Computed values

With r2SCAN+D3(BJ)-ATM, we obtain for Ba₃Lu₂Se₆ in #139 a mean electron effective mass of 0.84 m_e.
Calculations on HfZrPtS₆ in #156 (under biaxial strain of +1.5% in the (0001) plane) with M08-SO yield a calculated band gap of 3.6 eV.
Calculations on YAgS₂ in #10 with PBEsol yield a bulk modulus of 62 GPa.
With HSE06, we obtain for ordered MgS₀.₂₅Te₀.₂₅Se₀.₅ in #38 a formation energy of -1.3 eV/atom.
Calculations on Nb3Co2In3 in P-62m with MACE-MPA-0 (machine-learned potential) yield a shear modulus (Hill average) of 48.67 GPa, a Young's modulus (Hill average) of 130.9 GPa, an elastic constant C11 of 203.8 GPa, an elastic constant C12 of 119.0 GPa, an elastic constant C13 of 110.2 GPa and an elastic constant C33 of 183.9 GPa.
With rMS-RPBEl, we obtain for Al₅Sb₃Te₃ in #25 a volume of 32 Å³/atom.
Calculations on HfTi₂Zn in #123 with PBEsol yield a bulk modulus of 115 GPa.
Calculations on In2Al2P3As in R3m (-1.5% biaxial strain in the (0001) plane) with AK13 yield a calculated band gap of 1.9 eV.
With HSE06, we obtain for MgCdZnTeSe₂ in #5 a bulk modulus of 49 GPa.
Calculations on VIrRhZn in Imm2 with AM05 yield a calculated band gap of 0.0 eV.
With r2SCAN+SOC, we obtain for La2Zn2PSbO2 in P4mm (-1.5% uniaxial strain along [100]) a volume of 20 Å³/atom.
Calculations on Zr₂PdSb₃ in #115 with PET-OMAD-S (machine-learned potential) yield a volume of 22 Å³/atom.
With PBEsol, we obtain for In₃BP₄ in #38 (remark: doubtful: the gap is so narrow that the bands may be crossed or inverted) a calculated smallest direct gap of 0.078 eV.
With r²SCAN, we obtain for wurtzite GaAs in P63mc a density of 5.280 g/cm³, a mean distance to the nearest neighbour of 2.451 Å, a lattice constant a of 3.994 Å, a lattice constant c of 6.586 Å and a shortest distance from Ga to another atom of 2.451 Å. Experiment gives it a = 3.989, c = 6.564 Å (powder). Experiment gives GaAs (zincblende, F-43m) a density of 5.316 g/cm³ (300 K).
With PBEsol, we obtain for MgHgBeS₃ in #44 (under biaxial strain of -4.5% in the (001) plane) a volume of 19 Å³/atom.
With MS1, we obtain for RbCd₄P₂As in #123 (with the lattice vectors of RbMg₄P₂As) a calculated smallest direct gap of 0.639 eV.
With PBEsol, we obtain for full-Heusler HfCo₂Ga a volume of 13 Å³/atom.
Calculations on BiSbO₃ in #33 (-3% uniaxial strain parallel to [100]) with SevenNet-0 (machine-learned potential) yield a volume of 18 Å³/atom.
Calculations on RuPdAlGa in Pmmm with PBEsol (remark: without LO-TO splitting) yield a highest zone-center phonon frequency of 306 cm-1.
With r2SCAN+D3(BJ), we obtain for ordered HfPtSe₃.₅Te₀.₅ in #6 a density of states within about 0.4 eV of the Fermi level of 0.163 states/eV per atom.
With LDA, we obtain for BAl₃N₂As₂ in #156 a calculated band gap of 0.0 eV.
Calculations on Ca₃Mg₃In₂ in #189 with PBEsol+D3 (remark: doubtful) yield a density of states within about 0.2 eV of the Fermi level of 0.559 states/eV per atom.
Calculations on Hf₂N₂Se in #194 (under biaxial strain of +1.5% in the (0001) plane) with LDA yield a volume of 15 Å³/atom.
With HISS, we obtain for Nb₃Ru in #225 a density of states within about 0.2 eV of the Fermi level of 0.502 states/eV per atom and a mean Fermi velocity of 5.607 10⁵ m/s.